Formula & Space group & System & Functional & Remark & Result & expt. \\
\hline
triclinic PtInF$_6$ & P$\bar{1}$ & neutral Pt vacancy defect ($\mathrm{Vac_{Pt}}$), 32 atoms/cell & GGA-PBEsol & - & density of states within about 0.4 eV of the Fermi level 0.009 states/eV per atom & - \\
rhombohedral Ag$_3$Cu$_2$Al$_3$(11$\bar{2}$0) & R3m & film thickness 4.2 Å & LDA & doubtful & density of states within about 0.2 eV of the Fermi level 0.400 states/eV per atom & - \\
MgMoF5 & C2/c & neutral Mg-on-Mo antisite, 28-atom cell & r²SCAN & not the ground state & mean outward shift of the defect site's first shell of neighbours -0.036 Å; largest shift of a host atom 0.328 Å & - \\
orthorhombic Hf$_3$FeN & Cmcm & Al substitutional on Fe ($\mathrm{Al_{Fe}}$), 1 in every 6 substituted & SCAN+rVV10 & doubtful: it includes the strain energy of another functional's geometry & substitution energy 0.06 eV & - \\
monoclinic FeNb$_2$S$_6$ & C2/m & - & r²SCAN+rVV10 & - & lattice constant a 12.06 Å; lattice constant b 3.296 Å; lattice constant c 9.885 Å; density 4.165 g/cm³; mean distance to the nearest neighbour 2.354 Å; β of the conventional cell 118.2 ° & - \\
monoclinic ordered BiSbSe$_{1.5}$Te$_{1.5}$ & P2/m & sheet, 1 ML & HSE06+D3 & - & ionization energy 5.67 eV & - \\
orthorhombic Mg$_2$ZrIr$_3$(010) & Cmmm & film thickness 13.4 Å & LDA & doubtful: it includes the strain energy of another functional's geometry & surface energy 2.44 J/m2 & - \\
monoclinic PtCdAg$_3$ & Cm & - & r²SCAN & - & mean distance from Ag to its 12 nearest neighbours 2.900 Å; mean distance from Cd to its 12 nearest neighbours 2.903 Å & - \\
hexagonal HfN (hafnium nitride) & P6$_3$/mmc & (11$\bar{2}$0) facet, film thickness 6.3 Å & CHGNet 0.3.0 (machine-learned potential) & - & surface energy 1.10 J/m2 & - \\
tetragonal LaBiO$_2$Te(100) & I4mm & film thickness 4.0 Å & BEEF-vdW & - & electron affinity 3.09 eV & - \\
orthorhombic Ba$_2$AgO$_3$ & Immm & - & r²SCAN+SOC & - & density of states within about 0.4 eV of the Fermi level 0.115 states/eV per atom & - \\
α-sodium metavanadate & - & - & HSE & - & theoretical smallest direct gap 5.059 eV & band gap 3.1 eV (powder, 295 K, diffuse reflectance) \\
tetragonal Na$_2$MnSnSe$_4$ & I$\bar{4}$ & Ga substitutional on Sn ($\mathrm{Ga_{Sn}}$), 1 in every 4 substituted & GGA-PBEsol & doubtful & net spin moment of the cell 0.326 μB; largest spin moment on one atom 3.987 μB & - \\
Sn2GeSi & P21/m & (001) surface, 7.0 Å film, hydrogen-capped & HSE12s & - & theoretical smallest direct gap 1.327 eV & - \\
orthorhombic YbNi$_2$Si$_2$ & Fmmm & - & GGA-PBEsol & - & theoretical band gap 0.00 eV & - \\
tetragonal Ag$_2$HgO$_4$ & I4$_1$/a & Cd substitutional on Ag ($\mathrm{Cd_{Ag}}$), 1 in every 8 substituted & OFR2 & - & net spin moment of the cell 0.999 μB; largest spin moment on one atom 0.169 μB & - \\
tetragonal La$_2$Au$_4$CuGa$_3$ & P$\bar{4}$m2 & Cd substitutional on Au ($\mathrm{Cd_{Au}}$) (site 2 of 3), 1 in every 16 substituted & HSE & - & substitution energy 0.53 eV & - \\
hexagonal Sc$_2$S & P6$_3$mc & neutral Sc vacancy defect ($\mathrm{Vac_{Sc}}$) (site 1 of 2), 24 atoms/cell & LDA & - & density of states within about 0.4 eV of the Fermi level 0.946 states/eV per atom & - \\
cubic HfPtCuIn & F$\bar{4}$3m & - & r²SCAN & - & density of states within about 0.2 eV of the Fermi level 0.343 states/eV per atom; mean Fermi velocity 4.942 10⁵ m/s & - \\
triclinic Pb$_7$S$_5$Se$_2$(110) & P$\bar{1}$ & film thickness 8.2 Å & WC & - & electron affinity 3.58 eV & - \\
Hf3Si2 & P4/mbm & In substituting for Si, 1 in 12 & HSE & - & density of states within about 0.4 eV of the Fermi level 0.516 states/eV per atom & - \\
tetragonal Y$_5$FeTe$_4$ & I4/m & - & HSE & - & density of states within about 0.4 eV of the Fermi level 0.468 states/eV per atom & - \\
monoclinic Y$_2$ScIn$_3$Se$_6$(010) & C2/m & film thickness 6.0 Å & HSE & - & mean distance to the nearest neighbour 2.865 Å; distance between the film's outermost nuclei 4.324 Å; shortest distance between two atoms 2.712 Å & - \\
tetragonal Sc$_4$NiCu$_3$ & P4/mmm & neutral Ni antisite on the Cu site ($\mathrm{Ni_{Cu}}$) (site 2 of 2), 32-atom supercell, referenced to the pure elements & r²SCAN & - & formation energy -0.38 eV & - \\
hexagonal Y$_8$Ru & P$\bar{6}$2m & - & rev-vdW-DF2 & - & density of states within about 0.4 eV of the Fermi level 1.292 states/eV per atom & - \\
hexagonal Sc$_4$SbS$_3$ & P6$_3$/mmc & Pb substitutional on Sb ($\mathrm{Pb_{Sb}}$), 1 in every 6 substituted & LDA & - & density of states within about 0.4 eV of the Fermi level 0.534 states/eV per atom & - \\
orthorhombic Rb$_2$AgNbS$_4$(100) & Fddd & film thickness 7.3 Å & r²SCAN & - & mean distance to the nearest neighbour 2.547 Å; distance between the film's outermost nuclei 6.912 Å; shortest distance between two atoms 2.124 Å & - \\
orthorhombic ordered Zr$_{0.375}$Ti$_{0.625}$N & F222 & P substitutional on N ($\mathrm{P_{N}}$) (site 2 of 5), 1 in every 16 substituted & PET-OMAD-S (machine-learned potential) & - & substitution energy 3.50 eV & - \\
monoclinic LaBrI$_2$(110) & P2$_1$/m & film thickness 11.6 Å & HSE & - & ionization energy 7.02 eV & - \\
CoPd2Ni & P-6m2 & Pt substituting for Ni, 1 in 9 & GGA-PBEsol & - & substitution energy -0.32 eV & - \\
Sr2NiPt3Ge4 & P-4m2 & - & HSE & doubtful: the cells may differ in a second way, such as a distortion that only some of them made, so their differences needn't come from the stated change & density of states within about 0.4 eV of the Fermi level 0.368 states/eV per atom & - \\
tetragonal Co$_2$PtNi & I4/mmm & neutral Ni antisite on the Pt site ($\mathrm{Ni_{Pt}}$), 36 atoms/cell & GGA-PBEsol & - & density of states within about 0.4 eV of the Fermi level 1.171 states/eV per atom; spin polarisation near the Fermi level -64.32 %; net spin moment of the cell 41.66 μB; largest spin moment on one atom 1.795 μB & - \\